DFT results

tetragonal NaAgGa6 (2 1 1) surface (space group P4/mmm, #123) by r²SCAN -> surface energy 0.72 J/m²
orthorhombic ScBC (space group Cmcm, #63) by r²SCAN -> bulk modulus 155 GPa
rhombohedral Ca4Se3 (space group R-3m, #166) by r2SCAN+rVV10 -> volume 28.6 Å³ per atom
Zr5Sb3S (space group P63/mcm), (21-32) surface by GGA-PBEsol -> work function 3.87 eV
rhombohedral Fe4Co8GaSi3 (space group R-3m, #166) by r2SCAN+DMFT at 600 K with a fixed double counting, paramagnetic, with an assumed rate for phonons -> resistivity at 600 K by DMFT 171 μΩ cm, Seebeck coefficient at 600 K by DMFT -39.3 μV/K
monoclinic Zr4Ga2S (space group C2/m, #12) by phonons alone in r2SCAN, at 300 K -> mean free path of electrons at 300 K in r2SCAN 3.9 nm
ThMnCo4 (space group Cmmm), (110) surface by r²SCAN -> surface energy 1.80 J/m²
trigonal La3BiTe2 (space group P-3m1, #164) by r²SCAN -> density 6.94 g/cm³, energy above competing phases 5 meV/atom, cohesive energy 4.77 eV/atom, states at Fermi level 0.54 per eV per atom
orthorhombic Sr5Zn6 (0 1 0) surface (space group Cmmm, #65) by r²SCAN -> surface energy 0.37 J/m²
cubic Sb3TeSe3 (2 1 1) surface (space group I-43m, #217) by r2SCAN+rVV10 -> surface energy 0.26 J/m²
orthorhombic ordered Mg0.5Cd0.5Se (space group Pmn2_1, #31) by r2SCAN+rVV10 -> lattice thermal conductivity along a at 300 K by the Boltzmann equation in r2SCAN 5.69 W/(m K), lattice thermal conductivity along b at 300 K by the Boltzmann equation in r2SCAN 4.16 W/(m K), lattice thermal conductivity along c at 300 K by the Boltzmann equation in r2SCAN 4.96 W/(m K), free path beyond which half of the heat is carried at 300 K by the Boltzmann equation in r2SCAN 93.1 nm, mean lattice thermal conductivity with one isotope of each element at 300 K by the Boltzmann equation in r2SCAN 5.06 W/(m K), share of the heat-carrying phonons' scattering that is by four-phonon collisions at 300 K by the Boltzmann equation in r2SCAN 20.0 %
cubic strontium sulfide (SrS) (space group Pm-3m, #221), (1 1 1) surface plane by r²SCAN -> ionization potential 3.90 eV
rhombohedral Ba4PtO6 (space group R-3c, #167) by r²SCAN -> density 7.25 g/cm³, energy above competing phases -27 meV/atom, cohesive energy 5.17 eV/atom
monoclinic SrY4GeTe5 (space group C2/m, #12) by HSE -> net moment 0.00 μB per atom
NiAs-type titanium monoantimonide (20-23) surface by r²SCAN -> surface energy 1.07 J/m²
HfTa3C4 (space group Cmmm) by r²SCAN -> density 14.01 g/cm³, energy above competing phases -1 meV/atom, cohesive energy 8.38 eV/atom, states at Fermi level 0.29 per eV per atom
tetragonal Hf2CoAl8 (1 0 0) surface (space group P4/mmm, #123), no spin by r²SCAN -> surface energy 1.70 J/m²
orthorhombic Al2SnO4 (space group Ama2, #40), gap: HSE06, wavelength: 589, thickness: 500 by r2SCAN with independent particles and HSE06's gap, at 589 nm -> refractive index at 589 nm, if that lies below the direct gap 1.893, birefringence at 589 nm, if that lies below the direct gap 0.103
triclinic ordered CaZr0.25Ti0.75GeO5 (space group P-1, #2) by r²SCAN -> lattice thermal conductivity in r2SCAN at 300 K in the best direction 3.16 W/(m K)
monoclinic Cd3Se2S (space group Cc, #9) by HSE -> calculated band gap 1.69 eV
X2 phase yttrium orthosilicate by HSE -> calculated least direct gap 6.51 eV [experiment: optical gap = 6.69 eV (8 K)]
cubic ordered AlSb0.75As0.25 (space group P-43m, #215) by phonons at Γ and the response to a field (r2SCAN+rVV10) -> static permittivity, as AMSET was given it 11.3, polar phonon's effective energy 43 meV
orthorhombic Ga2AlN3 (space group Imm2, #44) by r2SCANh -> energy of formation -0.99 eV per atom
monoclinic CaZn2F6 (space group C2/m, #12) by r²SCAN -> shear modulus 25 GPa, Young's modulus 67 GPa